## TiNiCo<sub>2</sub> (P4/mmm)
DFT (LDA) results
electronic DOS in a window of about ±0.2 eV centered on the Fermi energy: 0.974 states/eV per atom
mean magnitude of the group velocity on the Fermi surface: 2.345 10⁵ m/s
spin polarization near the Fermi level: -51.47 %
largest local magnetic moment (spin contribution): 0.856 μ_B

## Hf<sub>4</sub>PdPtNi<sub>2</sub>Si<sub>4</sub> (Pm)
TPSS results
calculated E<sub>gap</sub>: 0.53 eV

## PbZnSSe (R3m), P = 0.5 GPa
rev-vdW-DF2 results
calculated minimum direct energy gap: 1.066 eV

## N<sub>2</sub>O (Pnma), strained +3.38% in shear between [001] and [100]
HSE06+D3 results
average distance from each atom to its closest neighbor: 1.146 Å
shortest N–neighbor distance in the first coordination shell: 1.124 Å
d<sub>max</sub> from N to its first coordination shell: 1.188 Å

## Ag<sub>2</sub>AuSb<sub>4</sub> (C2/m), -0.5% biaxial strain parallel to (001)
DFT-HSE06 results
electronic DOS in a window of about ±0.2 eV centered on the Fermi energy: 0.440 states/eV per atom

## Ba<sub>2</sub>La<sub>2</sub>O<sub>5</sub> (P2<sub>1</sub>/c), +1.5% biaxial strain parallel to (001)
DFT-r2SCAN results
remark: doubtful
conduction-band effective mass: 1.97 mₑ

## C<sub>18</sub>H<sub>12</sub>AgS<sub>12</sub> (P-1)
DFT (LDA) results
remark: doubtful: it includes the strain energy of another functional's geometry
E<sub>f</sub>: 0.09 eV/atom

## MoP (P63/mmc), +2% biaxial strain in the (0001) plane, other dimensions held
PET-OMat-S (machine-learned potential) results
frequency of the lowest Γ-point optical mode (negative values denote imaginary frequencies): 150.5 1/cm

## ZrO2 (Pca21), +1.5% biaxial strain in the (010) plane
DFT-PBEsol results
calculated E<sub>gap</sub>: 3.75 eV
experimental value: unstrained ZrO2 (phase not stated): band gap 5.8 eV (indirect)

## Ir2Co8NiPt (C2)
MS-B86bl results
electronic DOS in a window of about ±0.4 eV centered on the Fermi energy: 0.987 states/eV per atom
spin polarization near the Fermi level: -41.80 %
largest local magnetic moment (spin contribution): 1.906 μ_B

## SnBrI (Pnma), +0.5% biaxial strain parallel to (001)
DFT-HSE06 results
calculated minimum direct energy gap: 3.071 eV

## LaAg<sub>6</sub>Si<sub>2</sub> (P4/mmm)
PET-OMAD-S (machine-learned potential) results
E<sub>f</sub>: -0.26 eV/atom

## LiAlSe2 (I-42d)
HSE12 results
calculated E<sub>gap</sub>: 4.28 eV
experimental value: LiAlSe2 (Pna21): band gap 3.6 eV (powder, optical band gap)

## CaIn2Sb (P4/mmm), at 3 GPa
HISS results
calculated E<sub>gap</sub>: 0.00 eV

## Ir<sub>2</sub>CoPt (P4mm), two-up, two-down spin sequence
DFT-PBEsol results
electronic DOS in a window of about ±0.4 eV centered on the Fermi energy: 1.265 states/eV per atom
largest local magnetic moment (spin contribution): 1.314 μ_B

## AgCuInGaSe<sub>4</sub> (I-4), +3% biaxial strain parallel to (100)
DFT-HSE06 results
calculated minimum direct energy gap: 0.973 eV
E<sub>strained</sub> − E<sub>unstrained</sub>: 8.101 meV atom⁻¹
average in-plane normal stress (+ tensile, − compressive): 1.735 GPa